Calculated properties

Within r2SCAN, trigonal Li$_2$TiCl$_6$ (space group P$\bar{3}$1m) is found to have a dn_avg/dP of 28.17 10⁻³ per GPa, a largest stress-optical coefficient of 12.45 per TPa, a maximum acousto-optic figure of merit M$_2$ for longitudinal waves of 19.67 10⁻¹⁵ s³/kg and a maximum n⁷p²/(ρv) for Brillouin scattering of 1019.1 10⁻⁹ m² s/kg.
Within PBEsol, rhombohedral ZrNbC$_2$ (space group R$\bar{3}$m) is found to have a total magnetic moment per atom of 0.00 μB per atom.
rhombohedral Bi(HCO$_2$)$_3$ (space group R3m) was studied in r2SCAN, where its mass density equals 4.34 g cm⁻³, its energy relative to competing phases equals 123 meV atom⁻¹ and its E$_{coh}$ equals 4.79 eV/atom.
Sr2GaSbO6 (space group Fm-3m) was studied in a calculation of effective masses (r²SCAN on HSE06's structure, without spin-orbit coupling), where its mean hole effective mass m$_h$* equals 1.80 m₀, its m*$_{DOS}$,e equals 0.23 m₀, its lightest principal electron mass equals 0.24 m₀, its effective electron mass m$_n$* in the direction of largest mass equals 0.24 m₀, its splitting between the lowest and next conduction bands at the conduction band minimum equals 4.07 eV and its valence-band DOS effective mass equals 5.11 m₀.
Within r²SCAN+D4, GaSeCl (space group Pnnm) is found to have a formation energy per atom of -1.03 eV/atom.
BaAg2S2 (space group I41/amd) was studied in HSE06, where its computed VBM–CBM gap equals 3.12 eV.
cubic VRu$_3$C (space group Pm$\bar{3}$m) was studied in r2SCAN, where its TDDFT absorption depth at 30.4 nm equals 17.9 nm, its TDDFT absorption depth at 58.4 nm equals 5.1 nm, its 30.4 nm reflectivity calculated with time-dependent DFT equals 0.68 % and its 58.4 nm reflectivity calculated with time-dependent DFT equals 30.6 %.
triclinic TaWO$_5$(ClO$_2$) (space group P$\bar{1}$) was studied in r²SCAN+rVV10, where its total magnetic moment per atom equals 0.00 μB per atom.
tetragonal Ba$_2$CaPbF$_8$ (space group I4/mmm) was studied in r2SCAN (remark: without LO-TO splitting), where its highest Γ-point phonon frequency equals 345 cm-1.
tetragonal Sr$_2$AuTaO$_6$ (space group I4/m) was studied in r2SCAN, where its total magnetic moment per atom equals 0.00 μB per atom.
Within r²SCAN+rVV10, Sr2BeSb2 (space group Ibam) is found to have a formation energy per atom of -0.93 eV/atom.
Within r²SCAN+rVV10, monoclinic NaGeNbO$_5$ (space group P2$_1$/c) is found to have a mass density of 4.40 g cm⁻³, an energy relative to competing phases of 12 meV atom⁻¹ and an E$_{coh}$ of 5.72 eV/atom.
Within HSE06, monoclinic GaSiP (space group P2$_1$) is found to have a formation energy per atom of -0.20 eV/atom.
Within G0W0@r²SCAN (with r²SCAN's spin-orbit coupling added), Cs2TeO3 (space group P-3) is found to have a computed direct QP gap (G₀W₀+SOC) of 6.12 eV and a computed E$_g$,dir − E$_g$ (G0W0+SOC) of 0.13 eV.
Within PBEsol, tetragonal NaCaAg$_2$Te$_4$ (space group I4mm) is found to have a λ$_{ep}$⟨(ħω)²⟩ of 43 meV² and a logarithmically averaged phonon energy ħω_log of 9.7 meV.
(NO2)NO2Cl2F4 (space group Pm) was studied in r²SCAN+D4, where its total magnetic moment per atom equals 0.00 μB per atom.
hexagonal LuAuGe (space group P6$_3$mc) was studied in linear response in PBEsol, where its dimensionless e-ph coupling constant equals 0.16.
Within r2SCAN, tetragonal Zr$_2$Pd$_2$GaBi (space group I$\bar{4}$2d) is found to have a bulk modulus K of 122 GPa.
Measurements on NaSbS2 (C2/c) find an optical gap of 1.73 eV (at room temperature, by diffuse reflectance, on a powder). Measurements on NaSbS2 (alloy, Fm-3m) find a smallest direct gap of 2.0 eV (film, optical absorption). Within HSE06, NaSbS2 (space group R-3m) is found to have a computed min. direct gap of 1.76 eV and a computed E$_g$ (with SOC) of 1.46 eV.
Within HSE06, NbSeCl3 (space group P2/c) is found to have a computed min. direct gap of 1.96 eV.
Within the Bethe-Salpeter equation (on r²SCAN's bands), SrHF (space group Pnma) is found to have a BSE binding energy of the lowest singlet exciton of 1.226 eV, an E(first bright exciton) − E(S$_1$) of 63 meV, an E(first non-dark singlet) − E(S$_1$) of 63 meV, a total oscillator strength of the first bright excitonic transition of 6.49 per nm³, a lowest bright exciton oscillator strength for optimally polarised light of 19.5 per nm³ and a singlet–triplet energy gap ΔE$_{ST}$ of 552.1 meV.
Rh3InPb2 (space group P63/mmc) was studied in r²SCAN+rVV10, where its mass density equals 11.48 g cm⁻³, its energy relative to competing phases equals 35 meV atom⁻¹, its E$_{coh}$ equals 4.62 eV/atom and its DOS at E$_F$ equals 0.50 per eV per atom.
Within r²SCAN+rVV10, hexagonal ordered K$_{0.2}$Na$_{0.8}$Cl (space group P6$_3$/mmc) is found to have a computed VBM–CBM gap of 5.75 eV.
When Ta2O5 (Pmmm) is measured, the volume is 12.73 Å³/atom (diffraction). Within r2SCAN, Ta2O5 (space group C2/m) is found to have a cell volume per atom of 13.8 Å³ per atom.
tetragonal KTlCl$_2$ (space group P4/mmm) was studied in r²SCAN+rVV10, where its static relative permittivity equals 11.8.
Within DD-r²SCANH with spin-orbit coupling, monoclinic SrSnSe$_2$ (space group P2$_1$/m) is found to have an offset of the lowest direct gap above the band gap computed with DD-r²SCANH of 0.03 eV.
monoclinic MgB$_{12}$C$_2$ (space group Pm) was studied in r2SCAN, where its cell volume per atom equals 7.9 Å³ per atom.
Within r²SCAN+rVV10, orthorhombic PdSeS (space group Pca2$_1$) is found to have a total magnetic moment per atom of 0.00 μB per atom.
Within r2SCAN, tetragonal BaSb$_2$Po$_5$ (space group P4/mmm) is found to have a frequency of the softest optical mode at the Brillouin-zone center of -146 cm-1 and a highest Γ-point phonon frequency without LO–TO splitting of 141 cm-1.
orthorhombic SrPbGeSe$_4$ (space group Ama2) was studied in HSE06, where its E$_g$ (HSE06) equals 2.20 eV.
Within r²SCAN+rVV10, triclinic Cs$_6$Tl$_4$Ca$_5$Br$_{20}$ (space group P1) is found to have a mass density of 4.16 g cm⁻³, an energy relative to competing phases of 44 meV atom⁻¹ and an E$_{coh}$ of 3.47 eV/atom.
tetragonal Sr$_2$Bi$_2$ICl (space group P4/nmm) was studied in rev-vdW-DF2, where its total magnetic moment per atom equals 0.00 μB per atom.